Compound  Space group  Functional  Result  experimental value
selenium oxybromide (SeOBr2)  Cm  r2SCAN+D4  ρ 3.23 g/cm^3; decomposition energy ΔE_d (compound minus competing phases) 50 meV/atom  SeOBr2 (phase not stated): density 3.38 g/cm³ (298 K)
Al2As4CdGe  I-42m  r2SCAN+rVV10  magnetization M 0.00 μB per atom  -
Ba3AlSiH5  R3m  r2SCAN  cell volume per atom 21.0 Å³/atom  -
AsBiSnTe  R3m  rev-vdW-DF2  magnetization M 0.00 μB per atom  -
Ga2SnS4  P3m1  r2SCAN+rVV10  cell volume per atom 22.3 Å³/atom  -
calcium manganese oxide Ca3Mn5O12  R3  r2SCAN  calculated lowest direct bandgap 0.67 eV  -
sodium niobium oxide Na2Nb4O11  P1  r2SCAN  cell volume per atom 12.2 Å³/atom  Na2Nb4O11 (C2/c): volume 12.01 Å³/atom (diffraction)
potassium magnesium hafnium selenide K2MgHfSe4  P2/c  r2SCAN+rVV10  ρ 4.83 g/cm^3; decomposition energy ΔE_d (compound minus competing phases) -16 meV/atom; E_coh 4.21 eV/atom  -
TeOBrCl3  P1  optB86b-vdW  cell volume per atom 27.0 Å³/atom  -
nickel ruthenium tantalum telluride NiRuTaTe2  P21  r2SCAN+rVV10, from the Fermi surface  average plasma frequency ω_p 1.40 eV  -
LuSF  P4/nmm  r2SCAN  static dielectric constant κ 16.1  -
Lu-Ni-Cu compound Lu2Ni3Cu14  R-3m  r2SCAN  ρ 9.58 g/cm^3; decomposition energy ΔE_d (compound minus competing phases) 13 meV/atom; E_coh 4.19 eV/atom; DOS(E_F) 0.38 per eV per atom  -
neodymium rhodium lead boride NdRh6PbB2  Fm-3m  r2SCAN  cell volume per atom 14.8 Å³/atom  -
cubic Laves phase Rh2Sr  -  r2SCAN  elastic shear modulus 41 GPa; tensile modulus 110 GPa  -
BaB2O4  Imma  r2SCAN  calculated band gap 4.39 eV  BaB2O4 (R3c): optical gap 6.43 eV
GeTe2Tl  C2/c  r2SCAN+rVV10  cell volume per atom 30.8 Å³/atom  -
cesium thallium chloride Cs3Tl2Cl5  P-1  r2SCAN+rVV10  magnetization M 0.00 μB per atom  -
TaIr3  P63/mmc  PBE  calculated band gap 0.00 eV  -
Sc-In-Pb compound Sc2In3Pb3  Pmmm  r2SCAN  magnetization M 0.00 μB per atom  -
Bi2GeTe4  R-3m  r2SCAN+rVV10  calculated band gap 0.79 eV  band gap 0.18 eV
La3FeSb6  Cmme  r2SCAN  magnetization M 0.00 μB per atom  -
thorium aluminum silicide ThAlSi  P-6m2  r2SCAN  magnetization M 0.00 μB per atom  -
germylrubidium (RbGeH3)  R3m  r2SCAN+rVV10  cell volume per atom 17.4 Å³/atom  -
LiNi2FeO4  Imma  r2SCAN+U  ρ 5.65 g/cm^3; decomposition energy ΔE_d (compound minus competing phases) 30 meV/atom  -